DFT results

- MoOI$_4$ (I4/m): vdW-DF3-opt2 V/N 30.1 Å^3/atom
- calcium platinum oxide Ca$_2$PtO$_4$ (Pbam): MACE-MPA-0 (machine-learned potential) V/N 12.9 Å^3/atom
- yttrium cobalt silicide YCo$_2$Si$_2$ (I4/mmm): PET-OMat-S (machine-learned potential) V/N 14.6 Å^3/atom
- rubidium gold selenide RbAuSe (Cmcm): r2SCAN+D3(BJ)+SOC V/N 31.4 Å^3/atom [expt.: volume = 31.76 Å³/atom (diffraction)]
- cesium potassium iodide CsK$_2$I$_3$ (I4/mmm): r2SCAN+D4 V/N 49.3 Å^3/atom
- TaCo5 (Cmmm): r²SCAN V/N 11.7 Å^3/atom
- Ba2La2CuAgO8 (Amm2): GGA-PBEsol (remark: doubtful: it relaxed to a cell whose proportions differ from the given one's by over 8%) V/N 14.4 Å^3/atom
- Ti-W compound Ti$_4$W (P2$_1$/m): r²SCAN V/N 16.8 Å^3/atom
- Pb2InGa3O8 (R-3m): HSE V/N 13.2 Å^3/atom
- Y-Sc-Pd-Cu compound Y$_3$ScPd$_8$Cu$_4$ (Immm): r²SCAN V/N 16.5 Å^3/atom
- Si$_2$CGe (C2): MACE-MPA-0 (machine-learned potential) V/N 15.0 Å^3/atom
- Nb-Ni-Pt compound Nb$_8$Ni$_3$Pt (C2/m): MACE-MPA-0 (machine-learned potential) V/N 16.1 Å^3/atom
- Al$_2$SSe$_2$ (Cm): GGA-PBEsol (remark: doubtful: it relaxed to a cell whose proportions differ from the given one's by over 8%) V/N 23.6 Å^3/atom
- NaOsF6 (C2): GGA-PBEsol V/N 14.9 Å^3/atom
- Mn-Ni-Al compound MnNiAl$_2$ (P4/mmm): r²SCAN (remark: doubtful) V/N 12.7 Å^3/atom
- H$_4$NI (P4/nmm): rev-vdW-DF2 V/N 13.4 Å^3/atom
- Nb4Cu8AlGa3 (I4/mmm): BEEF-vdW V/N 14.5 Å^3/atom
- W2Ru2CuNi3 (Fmmm): GGA-PBEsol V/N 12.5 Å^3/atom
- ordered Ba$_{0.5}$Sr$_{0.5}$AgAuSnSe$_4$ (P2): PET-OMat-S (machine-learned potential) V/N 29.3 Å^3/atom
- LiBaP (P63/mmc): GGA-PBEsol V/N 24.7 Å^3/atom
- lanthanum zirconium bismuth antimonide La$_2$Zr$_2$BiSb (Fmm2): PET-OMat-S (machine-learned potential) V/N 28.8 Å^3/atom
- Ag-Au-In compound Ag$_3$Au$_3$In$_2$ (C2): GGA-PBEsol V/N 17.8 Å^3/atom
- Fe4Pd5 (I4/mmm): GGA-PBEsol V/N 13.4 Å^3/atom
- rhombohedral chromium trichloride (R$\bar{3}$): vdW-DF-C09 V/N 20.9 Å^3/atom [expt.: CrCl3 (P3212): volume = 22.60 Å³/atom (diffraction)]